Calculated properties

orthorhombic NiCu [Pmmn, orthorhombic]
functional: LAK
maximum site-projected spin moment: 0.640 μ_B

monoclinic NaFeHf₂F₁₁ [C2/m, monoclinic]
functional: PBE+U
unit-cell parameter a: 9.188 angstrom
lattice constant b: 6.847 angstrom
unit-cell parameter c: 7.815 angstrom
∠(a, c) of the conventional cell: 115.9 degrees

α-divanadium pentoxide
functional: PBE+D3(BJ)
unit-cell parameter a: 3.545 angstrom
lattice constant b: 11.59 angstrom
density: 3.337 g/cm^3
mean NN distance: 1.696 angstrom
shortest distance between vanadium and a neighbouring atom: 1.584 angstrom
measured: a = 3.545, b = 11.498, c = 4.345 Å (diffraction, on the paper's own axes), density 3.357 g/cm³

monoclinic MoPtTe₄ [P2/m, monoclinic]
functional: rev-vdW-DF2
unit-cell parameter a: 5.796 angstrom
lattice constant b: 3.749 angstrom
unit-cell parameter c: 7.131 angstrom
density: 8.597 g/cm^3
mean NN distance: 2.716 angstrom
∠(a, c) of the conventional cell: 92.47 degrees

NaZnHBr2 [Pmmm]
functional: WC
me*: 0.69 m_0

orthorhombic InGaAlP₃ [Pmm2, orthorhombic]
functional: SCAN
remark: doubtful: it includes the strain energy of another functional's geometry
formation energy from the elements: -0.49 eV/atom

trigonal ordered Cd₀.₂₅Hg₀.₂₅Zn₀.₅S [P3m1, trigonal], +1.2% biaxial strain parallel to (0001)
functional: PBEsol0
computed VBM–CBM gap: 2.18 eV

tetragonal CaTiB₄C₄ [P4/m, tetragonal], -3% equibiaxial strain in (001), other strain components zero
functional: LAK
electronic density of states near the Fermi level (within about 0.2 eV): 0.129 states/eV per atom

Ni2In-type MnNiGe, -2% biaxial strain parallel to (0001)
functional: SevenNet-l3i5 (machine-learned potential)
energy relative to the unstrained structure: 12.16 meV per atom
avg. in-plane stress (+ = tension): -8.133 GPa

rhombohedral V₃S₂ [R32, rhombohedral], using the Ni₃S₂ cell parameters
functional: PBE
ρ0 × λ (∥ c): 7.776 10⁻¹⁶ Ω m²

TiSi2NbC4 [P3m1], -2.4% biaxial strain in the (0001) plane
functional: PBEsol
perpendicular strain ε⊥ along the (0001) normal: 1.353 %

AlBN2 [R3m], at 10 GPa
functional: PBEsol
computed VBM–CBM gap: 2.98 eV